Calculated properties

B-type yttrium oxide / PBEsol0 / calculated widest DOS gap near the Fermi level E<sub>F</sub>: 6.350 eV / calculated E<sub>LUMO</sub> − E<sub>HOMO</sub>: 6.350 eV; vs measured: Y2O3 (Ia-3): band gap 5.6 eV (approximate)
Cu<sub>2</sub>ZnSiS<sub>2</sub>Se<sub>2</sub> (Fmm2, no. 42), Ga at the Si position, substitution level 1/4 / DFT-PBEsol / substitution energy E<sub>sub</sub>: -0.10 eV
cubic perovskite cesium strontium fluoride, Cl at the F position, substitution level 1/21 / RS-DDH / calculated widest DOS gap near the Fermi level E<sub>F</sub>: 9.889 eV / calculated E<sub>LUMO</sub> − E<sub>HOMO</sub>: 9.889 eV
YCo<sub>2</sub>Si<sub>2</sub> (yttrium cobalt silicide) (I4/mmm, no. 139) / vdW-DF3-opt2 / N(E) within ~0.4 eV of E<sub>F</sub>: 0.611 states/eV per atom
SrCa<sub>3</sub>Pt<sub>2</sub>Pd intermetallic (R3m, no. 160) / DFT (LDA) (remark: doubtful: it includes the strain energy of another functional's geometry) / formation energy from the elements: -0.74 eV per atom
SrLaAgSe<sub>3</sub> (strontium lanthanum silver selenide) (C2/m, no. 12), neutral La vacancy, 36-atom simulation cell / DFT-PBEsol / mean radial shift ⟨Δr⟩ of the defect's first neighbours (negative if inward): 0.110 Å / displacement d<sub>max</sub> of the most displaced host atom: 0.715 Å
NaLuPd<sub>6</sub>O<sub>8</sub> (sodium lutetium palladium oxide) (Pm-3, no. 200), neutral O vacancy, 32-atom simulation cell / hybrid DFT (HSE06) / calculated widest DOS gap near the Fermi level E<sub>F</sub>: 0.535 eV / calculated E<sub>LUMO</sub> − E<sub>HOMO</sub>: 0.535 eV
Al<sub>2</sub>S<sub>2</sub>Se (C2/m, no. 12) / HISS / electron band mass: 0.61 m0
Cu<sub>2</sub>ZrS<sub>3</sub> (copper zirconium sulfide) (C2/m, no. 12), (001) facet, 12.8 Å slab / DFT (r2SCAN) / VBM depth below vacuum: 4.77 eV
RuPt4Cu2Al (P4/mmm), neutral Ru-on-Pt antisite, 32-atom cell / SCAN+rVV10 / N(E) within ~0.4 eV of E<sub>F</sub>: 0.813 states/eV per atom
fluorite-type platinum dialuminide (Fm-3m, no. 225) / MACE-MPA-0 (machine-learned potential) / formation energy from the elements: -0.90 eV per atom; vs measured: formation enthalpy -0.8706 eV/atom (quoted from the de Boer and Pretorius compilations)
delta′-niobium nitride, F at the N position, 25% F-doped / WC / N(E) within ~0.4 eV of E<sub>F</sub>: 0.542 states/eV per atom